First-principles data

Calculations on Na₅BaBi₂ [#141] with r2SCAN meta-GGA yield a magnetization M of 0.0 Bohr magnetons per atom.
With r2SCAN+rVV10, we obtain for Nd₂BeSb₄ [#115] a ΔHf of -0.8 eV per atom.
Calculations on TiCu [Pmma] with GGA-PBE yield a bulk modulus K of 127 GPa.
With a Pourbaix diagram (r2SCAN, with tabulated energies of ions and oxides), we obtain for Mo₃Se₄ [#176] a fraction of non-O, non-H atoms dissolved or released as gas at pH 0 and 0 V of 14 %, a V(O-containing solid products)/V(parent) at pH 0, E = 0 V of 0.0 and a Gibbs free energy relative to the stable Pourbaix phases at 0 V and pH 0 of 0.40 eV per atom.
With r2SCAN+U, we obtain for Ba₂VWO₆ [#1] a ΔHf of -2.8 eV per atom.
Calculations on HfB [Pbam] with GGA-PBE yield a magnetization M of 0.0 Bohr magnetons per atom.
Calculations on CaSiB₂O₆ [#87] with GGA-PBE yield a magnetization M of 0.0 Bohr magnetons per atom.
With r2SCAN+rVV10, we obtain for Rb6AlSb3 [P21/m] a wavenumber of the lowest optical phonon at the Γ point of 27 cm^-1 and a highest Γ-point phonon frequency including LO–TO splitting of 339 cm^-1.
Calculations on Sc₂ZrS₅ [#12] with r2SCAN meta-GGA yield a shear modulus of elasticity of 33 GPa and an E-modulus of 81 GPa.
With r2SCAN+rVV10, we obtain for V₈O₇F₂ [#164] a max. atomic moment of 2.12 μ_B, a saturation magnetization of 0.00 T and an energy gain of the FM state over the most stable alternative spin configuration of -420 meV per magnetic atom.
With r2SCAN meta-GGA, we obtain for double perovskite NaBa₂ReO₆ a ΔHf of -2.6 eV per atom.
With GGA-PBE, we obtain for WNiB [#62] a magnetization M of 0.0 Bohr magnetons per atom.
Calculations on TmNi₂B₂ [#15] with GGA-PBE yield an atomic volume of 12 Å3/atom.
Calculations on AgAlSiTe₄ [#82] with r2SCAN meta-GGA yield a magnetization M of 0.0 Bohr magnetons per atom.
Calculations on BiOsO₄ [#15] with r2SCAN+rVV10 yield an atomic volume of 12 Å3/atom.
Calculations on orthorhombic perovskite calcium zirconium sulfide with HSE06 hybrid DFT yield a computed smallest valence-to-conduction band separation at the same k-point of 2.02 eV.
With GGA-PBE, we obtain for LuPt₂B [#180] a bulk modulus K of 168 GPa.
Calculations on Mn2RhPt2 [I4/mmm] with r2SCAN meta-GGA yield a max. atomic moment of 3.87 μ_B, a saturation magnetization of 0.00 T, a magnitude of the spin polarization at the Fermi level of 0.0 % and an energy gain of the FM state over the most stable alternative spin configuration of -190 meV per magnetic atom.
With r2SCAN+U+rVV10, we obtain for LiMnGe₂O₆ [#53] a formation energy with respect to competing phases of 58 meV/atom.
With r2SCAN meta-GGA, we obtain for Li₂SnS₃ [#15] a negative of the reaction energy for O₂ uptake of 4.75 eV per molecule and a relative mass taken up as O₂ in the first step of 28.0 %.
Calculations on RbScVF₆ [#74] with r2SCAN+rVV10 yield a crystallographic density Dx of 3.33 g/cm³, a formation energy with respect to competing phases of 52 meV/atom and an atomization energy per atom of 5.31 eV per atom.
With r2SCAN meta-GGA, we obtain for Si₃O₄F₄ [#140] a clamped-ion permittivity ε∞ computed with the r2SCAN functional of 1.84.
With r2SCAN meta-GGA, we obtain for Th₂Sb [#139] a ΔHf of -0.7 eV per atom.
Calculations on MnFeGaGe₂ [#156] with r2SCAN meta-GGA yield a computed band gap Eg of 0.0 eV.